Computed values

Crystal; Symmetry; Case; Functional; Remark; Result; observed
Ti4GeSi7; I2_12_12_1; interstitial He; DFT (r2SCAN); -; "binding energy of a single interstitial He atom -3.78 eV; relaxation volume of one He interstitial 9.4 Å³; net spin moment change of the simulation cell after inserting one helium atom 0.00 Bohr magnetons"; -
In2WO6; P2_12_12_1; interstitial C; the study of a defect (r²SCAN, against HSE06's band edges); -; "mid-gap defect formation energy in the most favourable chemical-potential limit -0.86 eV; energy to form the interstitial from its elemental reservoir at a mid-gap Fermi level -0.86 eV"; -
Cd4SeS3; Pmn2_1; -; r²SCAN+rVV10; -; ΔEf -0.8 eV per atom; -
AlIrO4; P21/c; -; DFT (r2SCAN); -; bulk modulus B 248 GPa; -
Ge2Sb2S5; P-3m1; -; r²SCAN+D4; -; ΔEf -0.2 eV per atom; -
alpha-molybdenum ditelluride; -; nonmagnetic calculation; DFT (r2SCAN); -; "density ρ 7.20 g/cc; cohesive energy of the solid 3.69 eV per atom"; MoTe2 (P63/mmc): density = 7780 kg/m³, cohesive energy = 4.05 eV per atom (heats of formation)
TiSiO3; C2/m; -; r²SCAN+U+rVV10; the magnetic order is undecided; "maximum on-site magnetic moment 0.69 Bohr magnetons; magnetisation μ0M 0.00 T"; -
EuNiIn5; P4/mmm; pH: 7; a Pourbaix diagram (r²SCAN, with tabulated energies of ions and oxides); -; "energy above the Pourbaix hull at pH = 7 and E = 1.23 V 4.37 eV per atom; fraction of non-O, non-H atoms dissolved or released as gas at pH 7 and 1.23 V 29 %; volume ratio of oxygen-containing solid products to the parent phase at pH 7 and 1.23 V 2.0"; -
Tm5MgIn3; P63/mcm; (11-22) surface; DFT (r2SCAN); -; E_vac − EF 3.6 eV; -
Ag2MgSiS4; I-42m; -; the study of doping limits (r²SCAN, against HSE06's band edges); -; "n-type Fermi-level pinning position below the conduction band edge 1.47 eV; p-type doping limit above the VBM 0.15 eV"; -
CsAsSe3; P2_1; neutral missing As atom; r²SCAN+rVV10; -; change in net spin moment caused by a single vacancy 1 Bohr magnetons; -
3R-tungsten disulfide; -; -; r²SCAN+D4; -; energy cost of exfoliation per unit area (ΔE_exf) 20.3 meV Å⁻²; -
CaPd2Au3; P6/mmm; (30-31)-oriented surface; DFT (r2SCAN); -; E_surf 1.1 J m⁻²; -
rubidium tetracyanoplatinate (Rb2Pt(CN)4); Imma; -; DFT (r2SCAN); -; "density ρ 3.36 g/cc; energy relative to competing phases -7 meV per atom; cohesive energy of the solid 5.43 eV per atom"; -
Zr2As3Se; P4mm; -; DFT (r2SCAN); -; bulk modulus B 116 GPa; -
U2O2Te; I4/mmm; -; DFT (r2SCAN); -; volume per atom 20 Å^3/atom; -